a (11-20)-oriented VCo2NiSi5 surface (P3m1, trigonal) (thickness t = 3.8 Å) was studied in BEEF-vdW, where its WF equals 4.89 eV.
A substitutional aluminum impurity at the platinum site in orthorhombic platinum monosilicide (Pnma, orthorhombic) (on 1 of 16 sublattice sites) was studied in r²SCAN, where its avg. dopant–NN distance (10 neighbors) equals 2.663 angstrom and its ΔV/V (per-atom volumes) equals 0.263 %.
Within HSE06, neutral oxygen in an interstitial position in ordered InAs0.4Sb0.6 (Cm, monoclinic) (relative to the pure elements, supercell of 30 atoms) (remark: doubtful: it includes the strain energy of another functional's geometry) is found to have a formation energy E_f of -0.84 eV.
Y5NiSe4 (I4/m) was studied in LDA, where its average DOS within approximately ±0.2 eV of the Fermi level equals 0.697 states/eV per atom.
Within GGA-PBEsol, a (11-20)-oriented LaAuSi surface (P-6m2, hexagonal) (thickness t = 8.6 Å) is found to have a computed bandgap of 0.00 eV.
Within MACE-MPA-0 (machine-learned potential), Sn4Bi2P (R-3m, rhombohedral) is found to have a formation energy from the elements of 0.06 eV atom⁻¹.
Within rev-vdW-DF2, Hf6GaBi2 (P-62m) (remark: doubtful: it includes the strain energy of another functional's geometry) is found to have a formation energy from the elements of -0.28 eV atom⁻¹.
gallium(III) phosphide (GaP) (P42/mnm, tetragonal) was studied in SevenNet-l3i5+D3(BJ) (machine-learned potential), where its formation energy from the elements equals -0.31 eV atom⁻¹. Experiment gives GaP (F-43m) a formation enthalpy of -100 kJ/mol, or -0.53 eV/atom (298 K, thermochemical tables).
Within GAM, a (100)-oriented Fe2Pd8Al surface (C2/m, monoclinic) (thickness t = 13.2 Å) is found to have an average DOS within approximately ±0.2 eV of the Fermi level of 0.690 states/eV per atom, a spin polarization near the Fermi level of -58.62 % and a largest local spin magnetic moment μ_spin of 3.447 Bohr magnetons.
VRuGa (I4mm) was studied in TM (remark: doubtful: it includes the strain energy of another functional's geometry), where its formation energy from the elements equals -0.41 eV atom⁻¹.
a (001)-oriented Sc3GeTe2 surface (Fddd, orthorhombic) (thickness t = 18.0 Å) was studied in r²SCAN+SOC (remark: doubtful: it includes the strain energy of another functional's geometry), where its surface formation energy equals 1.38 J m⁻².
Within vdW-DF-C09, Rh3Pt (I4/mmm) is found to have an average DOS within approximately ±0.2 eV of the Fermi level of 1.511 states/eV per atom and a mean Fermi speed of 4.163 10⁵ m/s.
A substitutional arsenic impurity at the selenium site (site 1 of 4) in Sn3Ge5Se5Te3 (Cm, monoclinic) (on 1 of 10 sublattice sites) was studied in rVV10, where its substitution energy E_sub equals 1.40 eV.
Within HISS, a neutral barium vacancy defect in barium zinc oxide (BaZnO2) (Cmcm, orthorhombic) (periodic cell with 32 atoms) is found to have a computed largest spacing between adjacent energy levels near the Fermi level of 3.666 eV, a computed E_gap (HOMO-LUMO) of 0.000 eV, a net magnetic moment of the simulation cell (spin only) of 2 Bohr magnetons and a largest local spin magnetic moment μ_spin of 0.674 Bohr magnetons.
Within BEEF-vdW, CuMgP2O7 (C2/c, monoclinic) (remark: doubtful: the gap is so narrow that the bands may be inverted) is found to have a hole effective mass (harmonic mean over directions) of 1.920 m_0.
Within rev-vdW-DF2, a free-standing 2D crystal of Hf4S4TeSe3 (remark: doubtful: it includes the strain energy of another functional's geometry) is found to have a formation energy from the elements of -1.39 eV atom⁻¹.